Calculated properties

DFT-PBEsol run on WSnO4 (Pnna), +1.5% shear strain between [001] and [100] finished: electron effective mass = 1.71 m_e
sX-LDA run on rhombohedral LiLaS₂ (R-3m, no. 166) finished: computed band gap = 2.3 eV
rVV10 run on C2CuN2Se2 (C2/m), at 0.5 GPa finished: volume = 18 Å³/atom
DFT-PBEsol run on rhombohedral Al₄Zr₂C₅ (R-3m, no. 166) finished: computed band gap = 0.0 eV
hybrid DFT (HSE06) run on tetragonal SrRhAg₂F₈ (I-4m2, no. 119), at p = 8 GPa finished: largest spin moment on one atom = 1.100 μB
MACE-MPA-0 (machine-learned potential) run on InGaSe3 (P63/mmc) finished: lowest optical phonon at the zone centre (negative if imaginary) = -90.33 cm⁻¹
DFT (LDA) run on hexagonal PbHOBr (P6₃mc, no. 186) finished: hole mass (harmonic mean over directions) = 1.724 m_e
hybrid DFT (HSE06) run on SrCaPd2O6 (Amm2), -2.4% uniaxial strain along [010] finished: computed band gap = 2.2 eV
rVV10 run on orthorhombic C₂N₂S₂Se (Pnma, no. 62) finished: volume = 19 Å³/atom [expt.: volume 20.39 Å³/atom (diffraction)]
DFT (r2SCAN) run on rhombohedral Hf₂MnCo₃ (R-3m, no. 166) (remark: doubtful) finished: formation energy = -0.3 eV/atom
DFT-PBEsol run on monoclinic Ag₂ZnSnSe₃Te (Cm, no. 8) finished: mean distance from the Zn site to its 4 nearest neighbours = 2.518 Å
DFT (r2SCAN) run on tetragonal K₂CdSiS₄ (I-42m, no. 121) finished: hole mass (harmonic mean over directions) = 1.530 m_e
PBE0 run on cubic lead monoxide (Fm-3m, no. 225), in the BaO lattice finished: computed smallest direct gap = 1.221 eV [expt.: unstrained PbO (P4/nmm): smallest direct gap 2.84 eV (300 K, optical absorption)]
hybrid DFT (HSE06) run on orthorhombic Fe₇Ni (Pmmm, no. 47), -2.25% biaxial strain parallel to (001), zero out-of-plane strain finished: density of states within about 0.2 eV of the Fermi level = 0.370 states/eV per atom, spin polarisation near the Fermi level = -44.44 %, largest spin moment on one atom = 3.197 μB, energy relative to the unstrained cell = 12.61 meV/atom, mean in-plane stress, positive in tension = -7.012 GPa
DFT-PBEsol run on monoclinic Sr₃Ga₂As₄ (C2/c, no. 15), (100) biaxial strain, ε = -0.8% finished: electron effective mass = 0.29 m_e
DFT-PBEsol run on InAl2C (R-3m) finished: volume = 16 Å³/atom
DFT-PBEsol run on orthorhombic Ti₃MoZn₂ (Cmmm, no. 65) finished: formation energy = -0.2 eV/atom
DFT (r2SCAN) run on SrPtO3 (P6322) finished: formation energy = -1.7 eV/atom
WC run on orthorhombic Ti₆MoAl₅ (Cmmm, no. 65) finished: density of states within about 0.4 eV of the Fermi level = 0.938 states/eV per atom
DFT-PBEsol run on CoCu4Ti7 (Cmm2), on the lattice of CoCu4Al7 finished: density of states within about 0.4 eV of the Fermi level = 1.259 states/eV per atom
DFT (r2SCAN) run on orthorhombic Pd₃Co₅ (Pmm2, no. 25) finished: magnetic moment = 1.3 μB/atom
DFT (r2SCAN) run on cubic Rb₂HgRuF₆ (Fm-3m, no. 225) finished: magnetic moment = 0.2 μB/atom
DFT-PBEsol run on tetragonal In₂GaAl₂N₅ (I-4m2, no. 119) (remark: doubtful) finished: static dielectric constant = 11
hybrid DFT (HSE06) run on TaNi2Al5 (I4/mmm), at 6 GPa finished: density of states within about 0.2 eV of the Fermi level = 0.201 states/eV per atom, shear modulus (Hill average) = 106.3 GPa, Young's modulus (Hill average) = 265.2 GPa, elastic constant C11 = 314.3 GPa, elastic constant C12 = 88.21 GPa, elastic constant C13 = 122.3 GPa